Calculated properties

Task: estimate the DFT-r2SCAN result for a Si_As center in a sheet of InAsS3 (1 in 4).
Answer: ΔE_sub -0.26 eV

Q: What does PET-OMat-S (machine-learned potential) give for orthorhombic Ti2TaRu3 (Cmmm, orthorhombic)?
A: The mean atomic volume is 15.1 Å³/atom.

Q: What does DFT-r2SCAN give for a neutral v_La center in orthorhombic LaPt (Cmcm, orthorhombic) (24-atom cell, La-rich)?
A: The E_f is 3.46 eV.

As measured, SnO (P4/nmm) has a volume of 17.48 Å³/atom (diffraction).
Task: estimate the rVV10 result for SnO (Pca21).
Answer: mean atomic volume 20.2 Å³/atom

Q: What does DFT-r2SCAN give for orthorhombic CrMoC (Ima2, orthorhombic)?
A: The formation enthalpy is 0.27 eV atom⁻¹.

Q: What does WC give for a Sr_Pb center (site 3 of 3) in trigonal Pb3HfZr2O9 (P3m1, trigonal) (1 in 9) (remark: doubtful: it includes the strain energy of another functional's geometry)?
A: The ΔE_sub is -4.38 eV.

Task: estimate the BEEF-vdW result for a 2D slab of rhombohedral ZnPS3 (R-3, rhombohedral) (4 layers).
Answer: ionization potential (IP) 6.48 eV

Task: estimate the TM result for a P_Ga center in SC16 GaAs (Pa-3, cubic) (1 in 16) (remark: doubtful: it includes the strain energy of another functional's geometry).
Answer: ΔE_sub 1.46 eV

Task: estimate the DFT-PBEsol result for LaWN2 (C2/m) (remark: doubtful: it relaxed to a cell whose proportions differ from the given one's by over 8%).
Answer: density of states N(E) averaged over approximately EF ± 0.4 eV 0.335 states/eV per atom, GH 128.8 GPa, Hill Young's modulus EH 319.2 GPa, νH 0.239, aggregate compressional wave velocity VP 6.014 km/s and polycrystalline shear wave velocity 3.520 km/s

Q: What does DFT-HSE06 give for the (11-20) rhombohedral Ca2LaBiO6 surface (R-3, rhombohedral) (12.0 Å film)?
A: The surface energy σ is 0.89 J/m².

Task: estimate the MS1 result for the (010) monoclinic AgInSTe surface (Cc, monoclinic) (4.3 Å film).
Answer: electron affinity (EA) 3.71 eV

Q: What does DFT-r2SCAN give for a Nb_Hf center in trigonal Hf2TiCN2 (P-3m1, trigonal) (1 in 8)?
A: The ΔE_sub is 1.25 eV.